PBEsol predicts that trigonal BaO₆PtW (P312, #149) has a single-crystal elastic constant C13 of 65.71 GPa, a single-crystal elastic constant C33 of 102.4 GPa, a single-crystal elastic constant C44 of 33.22 GPa, a Voigt-Reuss-Hill Poisson ratio ν_VRH of 0.345, a longitudinal sound velocity vl (polycrystalline) of 4.366 km/s and a polycrystalline transverse sound velocity of 2.121 km/s.
HSE06 gives trigonal As₂CaMn₂ (P-3m1, #164) (+2% biaxial strain in the (0001) plane) (remark: not the ground state) a cell volume per atom of 23.6 Å^3/atom.
r²SCAN predicts that monoclinic CuGa₂Ti (C2/m, #12) has a DOS near EF (about ±0.4 eV) of 0.401 states/eV per atom and a largest normal-mode wavenumber at the simulation cell's Brillouin-zone center of 304.1 1/cm.
WC predicts that cubic MnPd₇ (Fm-3m, #225) (remark: not the ground state) has a net spin moment of 0.69 μB/atom.
HSE06 predicts that orthorhombic CGaTi₃ (Cmcm, #63) has a formation energy from the elements of -0.79 eV atom⁻¹.
r²SCAN gives tetragonal NbRh₂Ti₅ (P-4m2, #115) a cell volume per atom of 15.9 Å^3/atom.
r2SCAN+D3(BJ)-ATM gives monoclinic CdO₆Sr₅ (C2/m, #12) a cell volume per atom of 16.3 Å^3/atom.
AM05 gives Pb4SSe2Te (P4/mmm) (-0.5% biaxial strain in the (001) plane) a strain energy of 0.683 meV atom⁻¹ and a half-trace of the in-plane stress tensor (compression negative) of -0.678 GPa.
PBEsol predicts that cubic CoCrFeSn (F-43m, #216) (remark: doubtful) has a net spin moment of 0.64 μB/atom.
r²SCAN predicts that BaAuSn (Imm2) has a formation energy from the elements of -0.81 eV atom⁻¹.
PET-OMat-S+D3(BJ) (machine-learned potential) predicts that rhombohedral caesium hexafluorobromate (R-3m, #166) (+2.25% biaxial strain in the (11-20) plane, other dimensions held) (remark: without LO-TO splitting) has a highest Γ-point phonon frequency of 533 1/cm. As measured, unstrained CsBrF6 (R-3) has a highest zone-centre phonon of 562 cm⁻¹ (powder, Raman).
r²SCAN predicts that orthorhombic ordered Ge₀.₅Sn₀.₅ (Pmna, #53) has a theoretical density of 5.535 g/cm^3, a mean nearest-neighbor separation of 2.570 Å, a lattice constant a of 4.312 Å, a unit-cell edge length b of 8.727 Å, a c-axis lattice parameter of 6.102 Å and an average Ge-site bond length (4 nearest neighbors) of 2.560 Å.
PBEsol predicts that tetragonal GeMg₄O₈Zn₂ (I4/mmm, #139) has an ε∞ (isotropic average) of 3.738, an isotropically averaged refractive index n(λ → ∞) of 1.933 and an optical anisotropy Δn (ne − no) of 0.005.
PET-OMat-S (machine-learned potential) gives rhombohedral Bi₂Cr₃ (R-3m, #166) a Voigt–Reuss–Hill shear modulus of 28.28 GPa, a Hill Young's modulus EH of 74.45 GPa, a single-crystal elastic constant C11 of 98.11 GPa, a single-crystal elastic constant C12 of 48.99 GPa, a single-crystal elastic constant C13 of 48.51 GPa and a single-crystal elastic constant C33 of 122.6 GPa.
HSE06 gives rhombohedral AuCs₄P₂Rb (R-3m, #166) a computed direct band gap of 1.763 eV.
PBEsol gives monoclinic Cd₂Mg₂STe₃ (Cm, #8) (-1.2% biaxial strain in the (001) plane) a strain energy of 1.421 meV atom⁻¹ and a half-trace of the in-plane stress tensor (compression negative) of -0.618 GPa.
r2SCAN+D3(BJ) predicts that La2InGe (P4/mmm) has a cell volume per atom of 27.8 Å^3/atom.
PET-MAD-S 1.6 (machine-learned potential) gives trigonal BeCd₂SSe₂ (P3m1, #156) a formation energy from the elements of -0.53 eV atom⁻¹.
r²SCAN predicts that ZnPd2In (Fm-3m) (remark: without LO-TO splitting) has a highest Γ-point phonon frequency of 172 1/cm.
HSE06 gives monoclinic AcK₂LaTe₄ (P2/m, #10) a computed direct band gap of 2.408 eV and a hole eff. mass (directional harmonic avg.) of 0.467 m₀.
r²SCAN predicts that RhPd5 (P4/mmm) (-3% biaxial strain in the (100) plane) (remark: without LO-TO splitting) has a highest Γ-point phonon frequency of 237 1/cm.
PBEsol predicts that tetragonal BC₃Zr₃ (P4/mmm, #123) has a formation energy from the elements of -0.80 eV atom⁻¹.
LDA gives rhombohedral CrF₆Sr (R-3m, #166) (remark: doubtful: it includes the strain energy of another functional's geometry) a formation energy from the elements of -3.25 eV atom⁻¹.
r²SCAN predicts that tetragonal SeTi₂ (P4/nmm, #129) has a phonon-limited basal-plane resistivity at room temperature of 33.20 μΩ·cm, a 300 K lattice-scattering resistivity along c of 463.5 μΩ·cm, an electron-phonon coupling parameter of 0.298 and a mean free path of electrons at room temperature of 6.106 nm.
r²SCAN gives trigonal MgSe₆Zn₅ (P3m1, #156) a computed Eg of 2.01 eV.
PET-MAD-S 1.6 (machine-learned potential) predicts that Al6P5As (P-4m2) (+1.6% uniaxial strain along [001]) has a Tr(κL)/3 at room temperature of 55.52 W m-1 K-1, a κ_lat ⊥ c at room temperature of 65.17 W m-1 K-1, a phonon thermal conductivity along the c-axis at room temperature of 36.21 W m-1 K-1 and an isotopically pure lattice thermal conductivity κ_pure at room temperature, averaged over x, y and z of 55.52 W m-1 K-1.
HSE06 gives monoclinic CdNaS₂Tl (C2/m, #12) a computed Eg of 1.92 eV.
rVV10 gives monoclinic HfPtSSe₃Te₂Zr (Cm, #8) a cell volume per atom of 25.9 Å^3/atom.
PBEsol predicts that ScAgO2 (P63/mmc) (at 4 GPa) has a cell volume per atom of 13.2 Å^3/atom.
HSE06 predicts that cubic FeInMn₂ (F-43m, #216) (remark: not the ground state) has a DOS near EF (about ±0.2 eV) of 0.350 states/eV per atom, a spin polarization near EF of -42.24 %, a Voigt–Reuss–Hill shear modulus of 35.83 GPa, a Hill Young's modulus EH of 92.96 GPa, a single-crystal elastic constant C11 of 88.39 GPa and a single-crystal elastic constant C12 of 70.31 GPa.
PBEsol gives triclinic Ag₄Pb₂S₂SeTe₃ (P1, #1) a wavenumber of the lowest-lying optical phonon at the Brillouin zone centre (negative if imaginary) of 19.65 1/cm.
PBEsol predicts that orthorhombic IrMoSi (Imma, #74) has a formation energy from the elements of -0.35 eV atom⁻¹.